Computed values

* tetragonal Mg$_{2}$Pd$_{9}$In intermetallic (space group P4/mmm), Sn incorporated on the In sublattice, 1 in 4: rMS-RPBEl density of states within about 0.4 eV of the Fermi level 0.829 states/eV per atom
* tetragonal Y$_{5}$Cu$_{4}$Al intermetallic (space group P4/mmm), (110) surface, 9.7 Å film: r²SCAN density of states within about 0.2 eV of the Fermi level 0.787 states/eV per atom
* rock-salt gallium monotelluride, B incorporated on the Te sublattice, 1 in 16: PET-OMat-S (machine-learned potential) substitution energy 2.4 eV
* orthorhombic SnGeTe$_{2}$ (space group Fdd2), (100) surface, 15.1 Å film: HSE calculated smallest direct gap 0.617 eV
* Ca10LiIn (space group P-1): GGA-PBEsol (remark: doubtful) density of states within about 0.4 eV of the Fermi level 1.107 states/eV per atom
* rhombohedral Hf$_{3}$Zr$_{4}$VN$_{8}$ (hafnium zirconium vanadium nitride) (space group R$\bar{3}$m), neutral vanadium-on-Zr antisite (site 2 of 2), 32-atom cell, from the pure elements: r²SCAN (remark: doubtful) defect formation energy 1.1 eV
* tetragonal YScAuAg intermetallic (space group P4mm), (110) surface, 4.9 Å film: r2SCAN+SOC density of states within about 0.2 eV of the Fermi level 0.750 states/eV per atom
* 2H delafossite silver aluminium oxide, Pt incorporated on the Al sublattice, 25% Pt: HSE calculated widest gap near the Fermi level 1.030 eV, calculated gap between filled and empty levels 0.000 eV [measured: AgAlO2 (Pna21): optical gap 2.8 eV (give or take 0.1, at an unstated temperature, by diffuse reflectance, on a powder)]
* B2 cobalt monosilicide, In incorporated on the Co sublattice, 12.5% In: GGA-PBEsol (remark: doubtful) net spin moment of the cell 0.473 μB
* tetragonal Fe$_{2}$AlB$_{2}$ (iron aluminum boride) (space group P4/mbm), (101) surface, 8.8 Å film: HISS (remark: doubtful: it includes the strain energy of another functional's geometry) surface energy 2.9 J/m²
* Ge7S3SeTe3 (space group P1), Sn substituting for Ge (site 3 of 7), 1 in 14: vdW-DF3-opt2 (remark: doubtful: it includes the strain energy of another functional's geometry) substitution energy 0.0 eV
* TiGaAl (space group I41/amd), (001) surface, 6.0 Å film: GGA-PBEsol work function 4.3 eV
* orthorhombic CrMnSb$_{2}$O$_{8}$ (space group Cmmm), neutral Mn-on-Sb antisite, 24-atom cell: PBEsol+DMFT (remark: not the ground state) largest lasting moment of a d shell in the paramagnet 3.844 μB, largest instantaneous moment of a d shell 3.931 μB
* Na3MoO3F3 (space group R3): HSE lattice constant a 5.620 Å, lattice constant c 14.71 Å [measured: a = 5.631, c = 14.546 Å (diffraction)]
* Hf4GaGeC2 (space group P-6m2), (11-20) surface, 4.9 Å film: HISS density of states within about 0.2 eV of the Fermi level 0.487 states/eV per atom
* tetragonal LaYBi intermetallic (space group P4/nmm), (100) surface, 9.2 Å film: r2SCAN+SOC (remark: doubtful: it includes the strain energy of another functional's geometry) surface energy 0.9 J/m²
* AgCd2GaS4 (space group I-42m): HSE calculated smallest direct gap 2.091 eV [measured: AgCd2GaS4 (orthorhombic, Pmn21): optical gap 2.15 eV (300 K)]
* tetragonal Rh$_{2}$InSn intermetallic (space group I4/mmm): MACE-MPA-0 (machine-learned potential) (remark: doubtful: it relaxed to a cell whose proportions differ from the given one's by over 8%) bulk modulus 124 GPa
* hexagonal Ni$_{17}$Si (nickel silicide) (space group P$\bar{6}$m2), far pair: SevenNet-l3i5 (machine-learned potential) interaction energy of the pair (negative for attraction) -0.083 eV
* cubic neptunium monosulfide (space group Fm$\bar{3}$m), (001) surface, 8.1 Å film: GGA-PBEsol mean distance to the nearest neighbour 2.652 Å, distance between the film's outermost nuclei 5.735 Å, shortest distance between two atoms 2.585 Å
* angelellite (Fe$_{4}$As$_{2}$O$_{11}$), neutral Fe vacancy (site 2 of 2), 34-atom cell: r2SCAN+rVV10 (remark: not the ground state) net spin moment of the cell 32 μB, largest spin moment on one atom 4.028 μB
* hexagonal ScZrCu$_{4}$Ga$_{2}$ intermetallic (space group P$\bar{6}$m2), neutral Sc-on-Ga antisite, 32-atom cell, from the pure elements: GGA-PBEsol defect formation energy 1.3 eV
* rhombohedral Cd$_{5}$HgSSe$_{5}$ (space group R3), neutral Se vacancy (site 3 of 3), 24-atom cell, from the pure elements: LDA (remark: doubtful: it includes the strain energy of another functional's geometry) defect formation energy 2.7 eV
* tetragonal NbAu$_{2}$ intermetallic (space group I4/mmm): PET-OMat-S (machine-learned potential) lowest optical phonon at the zone centre (negative if imaginary) 77.18 cm⁻¹